HSE run on CaZn3Ge2 (calcium zinc germanide) (space group C2/m), (001) surface plane, 13.5 Å film finished: calculated VBM–CBM gap = 0.00 eV
r2SCAN+SOC run on LaYAg2 (space group Fm-3m), (110) surface, 13.0 Å film finished: calculated VBM–CBM gap = 0.00 eV
r²SCAN run on SnGe2 (space group Imma), (001) surface, 12.0 Å film, hydrogen-capped finished: calculated VBM–CBM gap = 0.33 eV
r²SCAN run on AlB2-type ZrB2 (space group P6/mmm) finished: calculated VBM–CBM gap = 0.00 eV
HSE run on Pb7Sn2 (space group P-31m) finished: calculated VBM–CBM gap = 0.00 eV
LDA run on intermetallic Ni3AgAl4 (space group P4/mmm), (110) surface plane, 10.2 Å film finished: calculated VBM–CBM gap = 0.00 eV
r²SCAN run on intermetallic Mg2Y2AgAu3 (space group I4mm) finished: calculated VBM–CBM gap = 0.00 eV
N12-SX run on BiSb3Y4 (space group Pm-3m) finished: calculated VBM–CBM gap = 0.00 eV
GGA-PBEsol run on LaPtRhGe2 (lanthanum platinum rhodium germanide) (space group P4/nmm), (100) surface plane, 8.5 Å film finished: calculated VBM–CBM gap = 0.00 eV
LDA run on W2Se3Te (space group P2/m) finished: calculated VBM–CBM gap = 0.78 eV
HSE run on intermetallic RhCo (space group I41/amd), (100) surface plane, 7.2 Å film finished: calculated VBM–CBM gap = 0.00 eV
HSE run on SnAgAuInBi (space group P3m1) finished: calculated VBM–CBM gap = 0.00 eV
HSE run on BaCuCrTe3 (barium copper chromium telluride) (space group P21/m), (010) surface plane, 4.2 Å film finished: calculated VBM–CBM gap = 0.35 eV
GGA-PBEsol run on BaLaAu4 (space group P6/mmm), (11-20) surface, 7.1 Å film finished: calculated VBM–CBM gap = 0.00 eV
HISS run on Ga2V2O7 (gallium vanadium oxide) (space group C2/m) finished: calculated VBM–CBM gap = 1.31 eV
HISS run on YAgAl4Ge2 (yttrium silver aluminum germanide) (space group R-3m) finished: calculated VBM–CBM gap = 0.00 eV
WC run on Zn5Pb3Si4 (zinc lead silicide) (space group P-43m) finished: calculated VBM–CBM gap = 0.00 eV
HSE run on Sc2Zr2N3, (001) film, about 11 Å thick (on the ordered crystal's own axes), with Ti for the outermost Zr finished: calculated VBM–CBM gap = 0.00 eV
HSE run on KNaO (potassium sodium oxide) (space group Cmmm) finished: calculated VBM–CBM gap = 2.02 eV
rVV10 run on TaTe5 (tantalum telluride) (space group Cmcm), freestanding sheet, 2 layers finished: calculated VBM–CBM gap = 0.00 eV
HSE run on intermetallic HfTa2Mn3 (space group P4/mmm), (110) surface plane, 8.6 Å film finished: calculated VBM–CBM gap = 0.00 eV
HSE run on Ba3In2Ge2 (barium indium germanide) (space group Immm), (100) surface plane, 8.9 Å film finished: calculated VBM–CBM gap = 0.00 eV
HISS run on HgZn4SeTe4 (space group R3m) finished: calculated VBM–CBM gap = 1.11 eV
LDA (VWN) run on CoPtSe4 (cobalt platinum selenide) (space group P2/m), freestanding sheet, 2 layers finished: calculated VBM–CBM gap = 0.00 eV
HSE run on CoCuSn6 (space group R-3), (10-10) surface, 7.0 Å film finished: calculated VBM–CBM gap = 0.00 eV
HSE run on melilite-type Ba2CuGe2O7 finished: calculated VBM–CBM gap = 3.62 eV
PBEsol+DMFT run on Fe2AlB2 (space group Cmmm) finished: calculated VBM–CBM gap = 0.00 eV [experiment: band gap = 0 eV (metallic, no gap)]
GGA-PBEsol run on Mg3Si2 (magnesium silicide) (space group P43212) finished: calculated VBM–CBM gap = 0.00 eV
MN12-SX run on KAlS2 (potassium aluminum sulfide) (space group C2/c) finished: calculated VBM–CBM gap = 4.02 eV
HSE run on InSn2Se4 (indium tin selenide) (space group I-42d), (110) surface plane, 7.0 Å film finished: calculated VBM–CBM gap = 0.00 eV
PBEsol+D3(BJ) run on ordered GaTe0.5Se0.5 (space group P3m1), freestanding sheet, 2 layers finished: calculated VBM–CBM gap = 0.92 eV [experiment: GaTe0.5Se0.5 (alloy, monoclinic, C2/m): band gap = 1.8 eV (nanostructure, photoluminescence)]
HSE run on intermetallic Nb8Mn (space group I4/mmm) finished: calculated VBM–CBM gap = 0.00 eV